Calculated properties

We ran HSE06+D3 on BiTeBr (P3m1) and found that its calculated minimum direct band gap is 1.59 eV, its density is 7.00 g/cm^3 and its energy above the lowest-energy combination of other phases is -20 meV/atom. Experimentally, BiTeBr (P3m1) has a smallest direct gap of 0.5 eV (295 K, absorption edge) and a density of 6.65 g/cm³ (experimental density). We ran HSE06 on Sc2Te3 (R-3c) and found that its calculated minimum direct band gap is 1.15 eV, its density is 5.17 g/cm^3 and its energy above the lowest-energy combination of other phases is 38 meV/atom. In experiments on Sc2Te3 (hexagonal), the density is 5.29 g/cm³ (298 K). We ran HSE06 on irarsite (IrAsS) (P213) and found that its calculated minimum direct band gap is 2.89 eV. We ran HSE06 on CsCd4As3 (P4/mmm) and found that its calculated minimum direct band gap is 0.84 eV. When wolframite-type MgWO4 (P2/c) is calculated with r²SCAN, the calculated minimum direct band gap is 3.88 eV. As measured, it has a band gap of 4.06 eV (wolframite, monoclinic). We ran HSE06 on LiZn2GaO4 (Pc) and found that its calculated minimum direct band gap is 3.74 eV. When ordered LiBr0.25Cl0.75 (Pm-3m) is calculated with r²SCAN, the calculated minimum direct band gap is 6.85 eV. We ran HSE06 on ordered MnSe0.5S0.5 (P-6m2) and found that its calculated minimum direct band gap is 2.77 eV. We ran HSE06 on maleevite (BaSi2B2O8) and found that its calculated minimum direct band gap is 7.54 eV. When PdGe2Se2S2 (P2/m) is calculated with HSE06, the calculated minimum direct band gap is 2.04 eV. We ran r2SCANh on Cs3CuPdS4 (Cmc21) and found that its calculated minimum direct band gap is 1.32 eV and its density is 4.13 g/cm^3. We ran HSE06 on NaTi2Ni3Sb3 (Imm2) and found that its calculated minimum direct band gap is 1.16 eV. When LaOS (C2/m) is calculated with r²SCAN, the calculated minimum direct band gap is 2.64 eV. We ran r²SCAN on K2Be(CN2)2 (I-4) and found that its calculated minimum direct band gap is 2.90 eV. We ran HSE06 on TbZnAsO (P4/nmm) (remark: 4f levels left out) and found that its calculated minimum direct band gap is 1.78 eV. When AlPO4 (C2221) is calculated with HSE06, the calculated minimum direct band gap is 7.58 eV. We ran r²SCAN on chalcopyrite ZnSnP2 and found that its calculated minimum direct band gap is 1.25 eV. As measured, it has a band gap of 1.45 eV (chalcopyrite, 300 K, direct, undoped). We ran HSE06 on TlNbOBr4 (C2) and found that its calculated minimum direct band gap is 2.04 eV. We ran HSE06 on In5P3S2Br2 (Imm2) and found that its calculated minimum direct band gap is 1.85 eV. When BiGaSe3 (C2/m) is calculated with HSE06, the calculated minimum direct band gap is 1.24 eV and the calculated energy gap including spin-orbit interaction is 0.81 eV. When Be3As2 (Pn-3m) is calculated with HSE06, the calculated minimum direct band gap is 0.58 eV. We ran HSE06 on AgBiSCl2 (Cmcm) and found that its calculated minimum direct band gap is 2.03 eV. When BiInSe2S (R3m) is calculated with HSE06, the calculated minimum direct band gap is 1.32 eV. When BaTe (Pm-3m) is calculated with HSE06, the calculated minimum direct band gap is 1.71 eV. When CdTe (P6422) is calculated with HSE06, the calculated minimum direct band gap is 1.08 eV. As measured, CdTe (F-43m) has a band gap of 1.51 eV (single crystal, 300 K, optical absorption). We ran HSE06 on MoSeBr (F-43m) and found that its calculated minimum direct band gap is 1.73 eV. We ran HSE06 on Pb3Br4Cl10 (C2/m) and found that its calculated minimum direct band gap is 2.89 eV. When Ca2SnGeTe4 (Cm) is calculated with HSE06, the calculated minimum direct band gap is 1.08 eV. When P4O7S (Pmn21) is calculated with r2SCAN+rVV10, the calculated minimum direct band gap is 4.61 eV. When KH2F3 (Immm) is calculated with r²SCAN, the calculated minimum direct band gap is 7.81 eV. We ran HSE06 on Rb2AuNbS4 (P21/m) and found that its calculated minimum direct band gap is 2.48 eV. When CsErCdTe3 (Cmcm) is calculated with HSE06 (remark: 4f levels left out), the calculated minimum direct band gap is 2.30 eV.